Simulation summary

SrGe2 [R-3m], neutral Ge vacancy (site 1 of 2), 24-atom cell, Ge-rich; r²SCAN (remark: doubtful); defect formation energy 2.13 eV
Sr3MgAg8 [Cm], neutral Mg-on-Sr antisite (next to 12 Ag, 3 Mg and 1 Sr), 36-atom cell, from the pure elements; optB88-vdW (remark: doubtful: it includes the strain energy of another functional's geometry); defect formation energy 0.63 eV
Zr4Se3S [I4mm]; PBEsol; volume 19.2 A^3/atom
Ga1 In1 S2 [C2/c]; MGGAC; average electron effective mass 0.27 m₀
Cd4 O5 Zn1 [R3m]; HISS; calculated largest eigenvalue gap in the neighborhood of the Fermi level 1.892 eV; calculated highest occupied to lowest unoccupied eigenvalue gap 1.892 eV [observed: Cd0.8Zn0.2O (alloy, Fm-3m): optical gap 2.52 eV (film, Optical gap)]
Co3Zn [P4/mmm], (110) surface, 8.9 Å film; LDA (remark: doubtful: it includes the strain energy of another functional's geometry); E_surf 2.63 J/m2
C4 N1 Zr5 [Immm]; PBEsol; DOS within ~0.4 eV of E_F 0.181 states/eV per atom
tetragonal double perovskite strontium zinc tungstate, scandium incorporated on the strontium sublattice, 1 in 6; r²SCAN; lattice parameter a 5.532 Å; lattice parameter c 7.989 Å; per-atom volume change ΔV/V_0 -2.034 %
B1 P2 Ru3 Sc3 [P-62m]; PBEsol; K_0 191 GPa
S3 Se2 Te2 Zn7 [Imm2]; vdW-DF3-opt2 (remark: doubtful: it includes the strain energy of another functional's geometry); heat of formation -0.65 eV per atom
SrNiCuZn [R3m], Mn substituting for Ni, 1 in 8; r²SCAN; DOS within ~0.4 eV of E_F 0.481 states/eV per atom; electron spin polarization in an energy window around E_F -2.68 %; total spin moment m_s of the cell 4.055 Bohr magnetons; max. atomic spin moment m_s 3.983 Bohr magnetons
Zr3Se [I-4], (110) surface, 7.8 Å film; rMS-RPBEl; workfunction 3.03 eV
RhCu4Zn5 [P4/mmm], (101) surface, 8.7 Å film; r2SCAN+SOC (remark: doubtful: it includes the strain energy of another functional's geometry); E_surf 1.73 J/m2
PtPd3Ni4 [I4/mmm], (100) surface, 7.5 Å film; PBEsol; workfunction 5.16 eV
Ag2 Be1 Se4 Sn1 [I-42m], zinc incorporated on the beryllium sublattice, 1 in 4; PBEsol; DOS within ~0.4 eV of E_F 0.190 states/eV per atom
Co3 Ru2 (100) surface [C2/m], 10.9 Å film; PBEsol (remark: doubtful); net magnetic moment μ 0.45 μB/atom